formula & space group & theory & volume [Å³ per atom] & experimental value \\
\hline
silver molybdate & #227 & r2SCAN+rVV10 & 14.1 & volume 14.45 Å³/atom (298 K, diffraction) \\